Calculated properties

1. NbVMn6 in P4/mmm: r²SCAN maximum magnetic moment on an individual atom 3.85 μB, saturation magnetisation μ_0M_s 0.22 T, abs((N_↑ − N_↓)/(N_↑ + N_↓)) at E_F 4 %
2. triclinic VSbO4Se in No. 1: r2SCAN+U+rVV10 calculated direct gap E_g^dir 1.21 eV
3. triclinic IrMo3Te5 in No. 2: r2SCAN+rVV10 enthalpy of formation -0.27 eV atom⁻¹
4. GeSi3 in P-4m2: r²SCAN enthalpy of formation 0.01 eV atom⁻¹
5. CuTaF6 in I4/m: r²SCAN V/N 16.1 Å3/atom
6. Mn4W2O9 in Cc: r2SCAN+U maximum magnetic moment on an individual atom 4.15 μB, saturation magnetisation μ_0M_s 0.54 T, magnetic energy difference ΔE = E_other − E_FM (lowest-energy other order) -36 meV per magnetic atom
7. rhombohedral BeFeS2 in No. 160: r²SCAN shear modulus μ 39 GPa, Young's modulus of elasticity 100 GPa
8. monoclinic Th2HfO6 in No. 14: r²SCAN magnetic moment 0.00 μ_B/atom
9. monoclinic Li8Mn3Ge4O15 in No. 8: r2SCAN+U stabilization energy of the most stable spin configuration found, collinear or not, relative to the trial's own configuration 19.6 meV per magnetic atom, stabilisation energy of non-collinear magnetic order at fixed crystal structure 19.7 meV per magnetic atom, E(lowest collinear) − E(noncollinear) 16.1 meV per magnetic atom, ΔE = E(FM) − E(lowest order, noncollinear included) 192 meV per magnetic atom
10. trigonal TaOsC in No. 156: r²SCAN V/N 12.9 Å3/atom
11. tetragonal Ge2IrO6 in No. 113: r²SCAN maximum magnetic moment on an individual atom 0.25 μB, saturation magnetisation μ_0M_s 0.00 T, magnetic energy difference ΔE = E_other − E_FM (lowest-energy other order) -22 meV per magnetic atom
12. monoclinic NdZr3Ta2 in No. 14: r²SCAN density 9.22 g cm⁻³, signed distance to the hull of all other phases (positive above) 74 meV atom⁻¹, DOS at the Fermi level 1.37 per eV per atom
13. tetragonal NaMn2Ge2 in No. 139: r²SCAN density 4.91 g cm⁻³, cohesive energy 3.23 eV atom⁻¹, DOS at the Fermi level 0.434 per eV per atom
14. monoclinic Cu2MoO3 in No. 6: r²SCAN V/N 13.2 Å3/atom
15. La2MoO6 in P-3m1, (11-21) surface: r²SCAN (remark: perhaps lowered by a distortion) E_surf 0.77 J/m²
16. Sr3IrO5 in C2/c: HSE calculated direct gap E_g^dir 1.43 eV, density 6.72 g cm⁻³
17. monoclinic Y2ZrGeSe6 in No. 12: r2SCAN+rVV10 V/N 27.0 Å3/atom
18. NaAlH4 in Imma: r²SCAN V/N 12.6 Å3/atom [expt.: NaAlH4 (I41/a): volume = 11.92 Å³/atom (diffraction)]
19. tetragonal La2FeTiPN3 in No. 129: r²SCAN enthalpy of formation -1.53 eV atom⁻¹
20. Ga2SnO3 in P21: r2SCAN+rVV10 density 6.35 g cm⁻³, signed distance to the hull of all other phases (positive above) 47 meV atom⁻¹, cohesive energy 4.76 eV atom⁻¹, DOS at the Fermi level 0.09 per eV per atom
21. cubic Mn2HfAl in No. 225: r²SCAN V/N 15.5 Å3/atom
22. monoclinic YGa3Ge in No. 12: r²SCAN enthalpy of formation -0.41 eV atom⁻¹
23. cubic Sc5Co8Sn3 in No. 221: r²SCAN shear modulus μ 80 GPa, Young's modulus of elasticity 195 GPa
24. orthorhombic NiCu6Sn in No. 59: r²SCAN density 9.31 g cm⁻³, signed distance to the hull of all other phases (positive above) 52 meV atom⁻¹, cohesive energy 3.91 eV atom⁻¹, DOS at the Fermi level 0.31 per eV per atom
25. cubic Hf3FeCo2N in No. 227: r²SCAN bulk elastic modulus 188 GPa
26. half-Heusler MnNiAs: r²SCAN maximum magnetic moment on an individual atom 3.74 μB, saturation magnetisation μ_0M_s 1.06 T, abs((N_↑ − N_↓)/(N_↑ + N_↓)) at E_F 81 %, magnetic energy difference ΔE = E_other − E_FM (lowest-energy other order) 189 meV per magnetic atom
27. AlTiN in R-3m: r²SCAN V/N 11.4 Å3/atom
28. monoclinic MoMn3AlAs4 in No. 8: r2SCAN+rVV10 V/N 17.8 Å3/atom
29. CuTiSbS4 in P21/m: r2SCAN+rVV10 magnetic moment 0.00 μ_B/atom
30. triclinic Cs23Ti12O35 in No. 1: r2SCAN+U enthalpy of formation -2.58 eV atom⁻¹
31. monoclinic KTeCl6 in No. 15: HSE calculated direct gap E_g^dir 2.02 eV
32. trigonal Bi4As2Te3 in No. 164, (0001) surface plane: r2SCAN+D4 ionization potential 5.23 eV